First-principles data

crystal	symmetry	case	method	remark	result	measured
Mg2C3	C2/m	+3.6% uniaxial strain along [001], other dimensions held	HSE06	-	softest optical mode frequency at q = 0 (negative if unstable) 233.0 cm-1	-
tin sulfide SnS2	Fd-3m	-	r2SCAN+D3(BJ)	-	atomic volume 23.1 Å³/atom	-
Y-Ir compound YIr	P63/mmc	-	MACE-MPA-0 (machine-learned potential)	-	C44 40.88 GPa; Voigt-Reuss-Hill Poisson ratio ν_VRH 0.343; longitudinal wave velocity of the polycrystalline aggregate 4.003 km/s; S-wave velocity of the polycrystalline material 1.957 km/s; Debye characteristic temperature from elastic data 229.2 K	-
indium gallium nitride In2GaN3	P-3m1	-2% biaxial strain in the (0001) plane	GFN1-xTB (tight binding)	-	atomic volume 12.8 Å³/atom	-
silver cadmium nitride Ag4CdN2	R-3m	-	PET-OMAD-S (machine-learned potential)	-	formation energy 0.89 eV/atom	-
ordered Mg0.5Zn0.5O	P4/mmm	at 15 GPa	PET-OMat-S (machine-learned potential)	-	isotropic average of the lattice thermal conductivity tensor at room temperature 27.09 W m⁻¹ K⁻¹; κL (⊥ c, 300 K) 27.62 W m⁻¹ K⁻¹; lattice thermal conductivity parallel to c (300 K) 26.04 W m⁻¹ K⁻¹; direction-averaged lattice contribution to the thermal conductivity at room temperature with every element isotopically pure 28.21 W m⁻¹ K⁻¹	-
LaGeN2F	Cmcm	-0.8% uniaxial strain along [100]	GW (G0W0 from r2SCAN)	-	calculated direct band gap 2.870 eV	-
SbS	P-3m1	-	r2SCAN+D3(BJ)	-	atomic volume 25.6 Å³/atom	-
V-Pt-Zn compound VPt3Zn2	P4/mmm	-	HSE06	-	bulk modulus K 209 GPa	-
Zr-Fe-Al compound Zr2Fe2Al	Immm	-1.5% uniaxial strain along [100]	HSE12	-	softest optical mode frequency at q = 0 (negative if unstable) 134.9 cm-1	-
calcium palladium hydride Ca2PdH4	I4/mmm	-	MACE-MPA-0 (machine-learned potential)	-	bulk modulus K 45 GPa	-
Ti-Ru compound TiRu	P4/mmm	-	PET-OMat-S (machine-learned potential)	-	formation energy -0.75 eV/atom	TiRu (Pm-3m): formation enthalpy = -154 kJ/mol, or -0.798 eV per atom (by calorimetry)
SrAl2Si2O8	P-3	on the lattice of BaAl2Si2O8	PBEsol	-	calculated E_gap 4.64 eV	-
Pb2Sb2O4BrCl	Amm2	-	HSE06	doubtful: it includes the strain energy of another functional's geometry	formation energy referenced to the Cmcm phases of PbSbO2Br and PbSbO2Cl 2.441 meV/atom	-
ordered In0.2Ga0.6Al0.2Sb	R3m	+2% biaxial strain in the (0001) plane	GAM	-	atomic volume 33.8 Å³/atom	-
delafossite AgAlO2	R-3m	-	RPA@r2SCAN	-	formation energy -2.21 eV/atom	-
magnesium indium sulfide MgIn2S4	I-42m	-	r2SCAN	-	theoretical density 3.566 g/cm^3; average nearest-neighbor distance 2.460 Å; a-axis lattice constant 5.577 Å; c-axis lattice parameter 11.45 Å; S-site bond length averaged over the 3 nearest neighbours 2.470 Å	MgIn2S4 (spinel, Fd-3m): density = 4.132 g/cm³ (X-ray density)
BaSrInAsO6	F-43m	-	LDA	-	atomic volume 12.4 Å³/atom	-
Mg-Sc-In compound MgSc2In	Pmmm	-	HSE12s	-	calculated E_gap 0.00 eV	-
zincblende BN	-	+1.2% uniaxial strain along [001]	HSE06+BSE	-	refractive index at 589 nm including excitonic effects 2.256	unstrained BN (cubic (zincblende), F-43m): refractive index = 2.117 (at 589 nm, 300 K)
RbCl2F	P4/mmm	-	PBEsol	-	softest optical mode frequency at q = 0 (negative if unstable) 47.66 cm-1; orientationally averaged electronic relative permittivity εr,∞ 3.217; long-wavelength refractive index n∞ averaged over polarisation directions 1.794; refractive index difference ne − no 0.869	-
CsCN	Pmmn	-	HSE06	-	atomic volume 31.9 Å³/atom	-
GeS2	Pnnm	on the lattice of PbS2	r2SCAN	-	calculated direct band gap 0.771 eV	-
Mg2LuAs2	P-3m1	on the lattice of Mg2LaAs2	PBEsol+SOC	-	calculated E_gap 0.00 eV	-